Simulation summary

[HSE06] GaN (#223): calculated band gap = 2.80 eV [experimental value: GaN (wurtzite, P63mc): band gap = 3.4 eV (optical)]
[GW (G0W0 from r²SCAN)] Pd2Y2O7 (#227): calculated band gap = 2.41 eV
[PBE0] Al8Ga8MnCdMg6O32 (#1): calculated band gap = 3.65 eV
[HSE06] Ca2Hg3CdO6 (C2/m): calculated band gap = 3.28 eV